monoclinic carbon dioxide (C2/c, No. 15) | CHGNet 0.3.0+D3(BJ) (machine-learned potential) | mean atomic volume: 7.9 Å^3/atom [experiment: CO2 (Pa-3): volume = 14.82 Å³/atom (150 K, diffraction)]
trigonal MgZn2O3 (P3m1, No. 156), +1.5% (0001) biaxial strain | LDA | computed Eg^dir: 1.114 eV [experiment: MgZn2O3 (alloy, P63mc): band gap = 3.99 eV (film, optical transmission)]